| formula | symmetry | case | theory | result | observed |
|---|---|---|---|---|---|
| CuMg4Se5 | I4/mmm, #139 | biaxially strained by +0.75% in the (001) plane | GGA-PBEsol | lattice constant a 3.831 Å; lattice constant c 26.75 Å; density 4.699 g/cm³; mean distance to the nearest neighbour 2.636 Å; shortest distance from Cu to its first shell of neighbours 2.552 Å; longest distance from Cu to its first shell of neighbours 2.709 Å | - |
| Cs2SiSe4 | C2/m, #12 | - | GGA-PBEsol | lattice constant a 15.13 Å; lattice constant b 7.546 Å; lattice constant c 10.01 Å; density 4.170 g/cm³; mean distance to the nearest neighbour 2.656 Å; β of the conventional cell 121.8 ° | a = 15.148, b = 7.599, c = 10.057 Å (298 K, X-ray diffraction, on the paper's own axes) |
| berthierite (FeSb2S4) | - | biaxially strained by -1.2% in the (001) plane | r²SCAN | lattice constant a 11.16 Å; lattice constant b 3.600 Å; lattice constant c 13.99 Å; density 5.052 g/cm³; mean distance to the nearest neighbour 2.361 Å; shortest distance from Fe to its first shell of neighbours 2.250 Å | FeSb2S4 (Pnma): a = 11.423, b = 3.765, c = 14.174 Å (diffraction, on the paper's own axes); unstrained FeSb2S4 (berthierite, Pnma): density 4.64 g/cm³ |
| SnTiBa2O6 | Pmm2, #25 | +1% [001] uniaxial strain | GGA-PBE | lattice constant a 4.093 Å; lattice constant b 8.134 Å; lattice constant c 4.221 Å; density 6.348 g/cm³; mean distance to the nearest neighbour 2.153 Å; shortest distance from O to its first shell of neighbours 1.819 Å | - |
| Ti2CaBaO6 | I-42m, #121 | - | GGA-PBEsol | lattice constant a 5.506 Å; lattice constant c 7.887 Å; density 5.127 g/cm³; mean distance to the nearest neighbour 2.094 Å | - |
| PdNi3 | Cmmm, #65 | at a pressure of 8 GPa | GGA-PBE | lattice constant a 2.633 Å; lattice constant b 4.291 Å; lattice constant c 8.392 Å; density 9.894 g/cm³; mean distance to the nearest neighbour 2.415 Å; shortest distance from Ni to its first shell of neighbours 2.381 Å | - |
| Ta2NbN3 | P-62m | - | GGA-PBE | lattice constant a 5.231 Å; lattice constant c 2.916 Å; density 11.94 g/cm³; mean distance to the nearest neighbour 2.099 Å | - |
| CsTlCl3 | Fm-3m | - | GGA-PBE | lattice constant a 11.31 Å; density 4.069 g/cm³; mean distance to the nearest neighbour 2.949 Å | - |